Computed values

| Crystal | Symmetry | measured | Functional | Result |
|---|---|---|---|---|
| sodium dihydrogen orthophosphate | No. 9 | NaH2PO4 (P21/c): volume = 11.51 Å³/atom (diffraction) | r²SCAN+rVV10 | atomic volume 9.6 Å^3/atom |
| NbPtB | No. 62 | - | r²SCAN | shear modulus of elasticity 114.8 GPa; Young's modulus 301 GPa |